DFT results

Task: estimate the PBEsol result for orthorhombic ScPb2TaO6 (space group #38) (remark: without LO-TO splitting).
Answer: highest zone-center phonon 745 cm-1
As measured, ScPb2TaO6 (Fm-3m) has a highest zone-centre phonon of 823 cm⁻¹ (single crystal, Raman scattering).

Task: estimate the SevenNet-l3i5 (machine-learned potential) result for HfSiC2 (space group P63mc).
Answer: elastic constant C44 30.81 GPa, Poisson's ratio (Hill average) 0.353, longitudinal speed of sound in a polycrystal 5.775 km/s, transverse speed of sound in a polycrystal 2.754 km/s and elastic Debye temperature 386.8 K

Q: What does AM05 give for rhombohedral BiRuFe2O6 (space group #146)?
A: The density of states within about 0.2 eV of the Fermi level is 0.531 states/eV per atom, the spin polarisation near the Fermi level is -82.39 % and the largest spin moment on one atom is 3.592 μB.

Q: What does rev-vdW-DF2 give for trigonal niobium disulfide (space group #164)?
A: The elastic constant C13 is 13.28 GPa, the elastic constant C33 is 55.65 GPa, the elastic constant C44 is 18.63 GPa and the Poisson's ratio (Hill average) is 0.209.